First-principles data

crystal  space group  case  functional  remark  result  experiment
YNi2  Fd-3m  -  DFT (PBEsol)  doubtful  density of states within about 0.2 eV of the Fermi energy 0.502 states/eV per atom  -
GaBP2  P3m1  -  WC  -  V/N 16 Å³/atom  -
C  R-3m  -  r2SCAN+rVV10  -  V/N 9 Å³/atom  C (Fd-3m): volume 5.67 Å³/atom (323 K, diffraction)
ScAg2  I4/mmm  -  MACE-MPA-0 (machine-learned potential)  -  V/N 19 Å³/atom  -
rock-salt ZrC  -  shear strain of +1.12% between the [110] and [001] directions  DFT (PBEsol)  -  average distance from each atom to its closest neighbor 2.334 angstrom; shortest center-to-vertex distance in the Zr coordination polyhedron 2.334 angstrom; maximum first-shell Zr–neighbour separation r_max 2.335 angstrom  -
Ga2AlBN4  P-42m  ε_biax = +2.25% in the (001) plane  DFT (PBEsol)  -  ε_⊥ (normal to the (001) plane) -2.335 %  -
ordered Ge0.5Si0.5C  P-6m2  shear strain of +0.75% between the [11-20] and [0001] directions  HSE06@PBE  -  computed VBM–CBM gap 2.1 eV  -
Cd3SnTe4  P4/mmm  -  PET-OMAD-S (machine-learned potential)  -  Voigt–Reuss–Hill shear modulus 22.27 GPa; Young's modulus (Voigt–Reuss–Hill average) 58.01 GPa; elastic stiffness coefficient c11 75.95 GPa; elastic stiffness coefficient c12 45.27 GPa; elastic stiffness coefficient c13 24.04 GPa; elastic stiffness coefficient c33 102.3 GPa  -